HSEsol run on HfSn3S8 (P3m1) finished: calculated min. direct gap = 2.392 eV
HSE06 run on alpha-PbO (P4/nmm), +1% uniaxial strain along [110] finished: calculated min. direct gap = 3.297 eV [expt.: unstrained PbO (P4/nmm): smallest direct gap = 2.84 eV (300 K, optical absorption)]
HSE06+D3 run on Sc6SnTe10 (R-3m, No. 166) finished: calculated min. direct gap = 1.370 eV
HSE06 run on Al3PAsSb (P3m1), on the lattice of Ga3PAsSb finished: calculated min. direct gap = 1.324 eV
evGW0@PBEsol run on InAl3P4 (Amm2), +2% biaxial strain in the (100) plane finished: calculated min. direct gap = 1.986 eV
HSE06+D3 run on C13H6S12 (P-1, No. 2) finished: calculated min. direct gap = 2.154 eV, mh* (harmonic average over directions) = 1.321 m₀
PBEsol run on AlAuTe2 (I-42d, No. 122) finished: calculated min. direct gap = 0.243 eV
r2SCAN run on ZrTiPd2Si2 (R3m), +2.4% biaxial strain in the (11-20) plane finished: calculated min. direct gap = 1.193 eV
DD-PBE0 run on VNbO5 (P4/nmm, No. 129), +2% uniaxial deformation along [001] finished: calculated min. direct gap = 3.252 eV
SCAN run on ZrCdTlKS4 (I222, No. 23) finished: calculated min. direct gap = 2.888 eV
HSE06 run on InPbCsCl6 (P312, No. 149), +0.75% equibiaxial strain in (0001) finished: calculated min. direct gap = 4.879 eV, E_strain = 0.357 meV/atom, average in-plane stress (tensile positive) = 0.216 GPa
DD-RSH-CAM run on IrCaNaH6 (P4/nmm, No. 129), (001)-plane biaxial strain: +1.6%, cell clamped out of plane finished: calculated min. direct gap = 6.226 eV